layered hexagonal (held flat) AlN with Mg on 16.7% of the cation sites and Ta on 8.33% of the cation sites, clamped to the wurtzite phase's (0001) plane at +3% biaxial strain, one quasi-random Al36Mg8Ta4N48 cell; DFT-PBEsol (remark: not checked against measurements); a-axis lattice constant: 3.284 Å; c: 4.297 Å
La-doped wurtzite AlN with La on 16.7% of cation sites, (0001) film, biaxial strain ε = +3%, one quasi-random cation arrangement in an Al<sub>40</sub>La<sub>8</sub>N<sub>48</sub> cell; DFT-PBEsol (remark: not checked against measurements); a-axis lattice constant: 3.348 Å; c: 5.069 Å
Lu-doped wurtzite AlN with Lu on 33.3% of cation sites, (0001) film, biaxial strain ε = 0%, one quasi-random cation arrangement in an Al<sub>32</sub>Lu<sub>16</sub>N<sub>48</sub> cell; r²SCAN+rVV10 (remark: not checked against measurements); a-axis lattice constant: 3.311 Å; c: 5.110 Å
Hf<sub>0.5</sub>Zr<sub>0.5</sub>O<sub>2</sub> (Pca2₁) doped with Ti at 12.5% of the cation sublattice, cell and ions relaxed to zero stress, single Hf<sub>14</sub>Zr<sub>14</sub>Ti<sub>4</sub>O<sub>64</sub> SQS cell; DFT (r2SCAN) (remark: not checked against measurements); a-axis lattice constant: 5.266 Å; unit-cell parameter b: 5.009 Å; c: 5.054 Å
Mg/Nb co-doped rocksalt GaN with 16.7% Mg and 8.33% Nb on the cation sites, cell and ions relaxed to zero stress, single Ga<sub>36</sub>Mg<sub>8</sub>Nb<sub>4</sub>N<sub>48</sub> SQS cell; DFT (r2SCAN) (remark: not checked against measurements); a-axis lattice constant: 4.269 Å
ZrTe (P-6m2); DFT-PBEsol; cell parameter a: 3.738 Å; lattice constant c: 3.853 Å [lab value: a = 3.763, c = 3.862 Å (diffraction)]
zinc blende AlN with Zn on 16.7% of the cation sites and Zr on 16.7% of the cation sites, stress-free, one quasi-random Al32Zn8Zr8N48 cell; DFT-PBEsol (remark: not checked against measurements); a-axis lattice constant: 4.504 Å
polar orthorhombic (Pca21) ZrO2 with Si on 3.12% of the cation sites and uncompensated vacancies on 1.56% of the O sites, stress-free, one quasi-random Zr31SiO63 cell; hybrid DFT (HSE06) (remark: not checked against measurements); a-axis lattice constant: 5.269 Å; unit-cell parameter b: 5.042 Å; c: 5.055 Å